{"compound": "AsSe", "space_group": "C2/c", "system": "P = 3 GPa", "method": "r²SCAN+D3(BJ)", "mean atomic volume [Å^3/atom]": 23.8, "measured": "AsSe (P21/c) at ambient pressure: volume = 26.65 Å³/atom (diffraction)"}
{"compound": "Ga2GeO6Si", "space_group": "P31m", "method": "SevenNet-0 (machine-learned potential)", "mean atomic volume [Å^3/atom]": 12.6}
{"compound": "Cd6S2Se3Te", "space_group": "Pm", "method": "PBEsol", "mean atomic volume [Å^3/atom]": 27.9}
{"compound": "Nb3Ni4", "space_group": "I4/mmm", "method": "CHGNet 0.3.0 (machine-learned potential)", "mean atomic volume [Å^3/atom]": 14.1}
{"compound": "HfKO6TiY", "space_group": "F-43m", "system": "P = 4 GPa", "method": "r2SCAN", "mean atomic volume [Å^3/atom]": 12.3}
{"compound": "Fe5CoNi", "space_group": "R3m", "method": "MEAM (force field)", "mean atomic volume [Å^3/atom]": 11.6}
{"compound": "AlNb2Ta", "space_group": "P4/mmm", "method": "WC", "mean atomic volume [Å^3/atom]": 17.2}
{"compound": "hexagonal LiO", "system": "-1.5% (10-10) biaxial strain", "method": "PBEsol", "mean atomic volume [Å^3/atom]": 7.8, "measured": "unstrained LiO (P63/mmc): volume = 8.37 Å³/atom (diffraction)"}
{"compound": "GdNSc2Zn", "space_group": "P4/mmm", "method": "HSE06", "mean atomic volume [Å^3/atom]": 18.9}
{"compound": "Cd2Hg4S3Se3", "space_group": "P3m1", "system": "+1.2% (0001) biaxial strain", "method": "PBEsol", "mean atomic volume [Å^3/atom]": 27.3}
{"compound": "Fe3Mn13", "space_group": "Amm2", "system": "-2.4% (100) biaxial strain", "method": "MEAM (force field)", "mean atomic volume [Å^3/atom]": 12.2}
{"compound": "IrNi11", "space_group": "P-62m", "method": "SevenNet-l3i5 (machine-learned potential)", "mean atomic volume [Å^3/atom]": 11.2}
{"compound": "VFe2Pd6", "space_group": "Fmmm", "system": "-1% uniaxial strain along [001]", "method": "PET-OMat-S (machine-learned potential)", "mean atomic volume [Å^3/atom]": 14.4}
{"compound": "Ge3Pb", "space_group": "P-4m2", "method": "PBEsol", "mean atomic volume [Å^3/atom]": 27.0}
{"compound": "Ir7Zn", "space_group": "Fm-3m", "method": "GFN1-xTB (tight binding)", "mean atomic volume [Å^3/atom]": 14.9}
{"compound": "Al3As3InP", "space_group": "Pmm2", "system": "-1.6% uniaxial strain parallel to [001]", "method": "r2SCAN", "mean atomic volume [Å^3/atom]": 23.4}
{"compound": "Br2Pb3Te2", "space_group": "C2/m", "system": "+0.75% (001) biaxial strain", "method": "PET-MAD-S 1.6 (machine-learned potential)", "mean atomic volume [Å^3/atom]": 39.2}
{"compound": "C11H7N", "space_group": "P21", "system": "+0.75% (001) biaxial strain", "method": "rVV10", "remark": "doubtful: the cell isn't fully relaxed", "mean atomic volume [Å^3/atom]": 10.0, "measured": "unstrained C11H7N (P21): volume = 10.20 Å³/atom (100 K, diffraction)"}
{"compound": "V4C2SnGe", "space_group": "P-6m2", "method": "MACE-MPA-0 (machine-learned potential)", "mean atomic volume [Å^3/atom]": 12.7}
{"compound": "Co8Cr", "space_group": "I4/mmm", "system": "+1.6% uniaxial strain parallel to [100]", "method": "PBEsol", "remark": "doubtful", "mean atomic volume [Å^3/atom]": 10.5}
{"compound": "Ag5Al4", "space_group": "Immm", "system": "+2.4% (010) biaxial strain", "method": "PET-OMAD-S (machine-learned potential)", "mean atomic volume [Å^3/atom]": 16.4}
{"compound": "chalcopyrite CuGaS2", "method": "vdW-DF3-opt2", "mean atomic volume [Å^3/atom]": 18.7, "measured": "volume = 18.72 Å³/atom (diffraction)"}
{"compound": "CoNi3Ge2", "space_group": "P4mm", "system": "+0.8% biaxial strain in the (001) plane", "method": "PET-OMat-S (machine-learned potential)", "mean atomic volume [Å^3/atom]": 12.4}
{"compound": "Li2HgSnSSe3", "space_group": "Cm", "method": "PET-OMAD-S (machine-learned potential)", "mean atomic volume [Å^3/atom]": 24.8}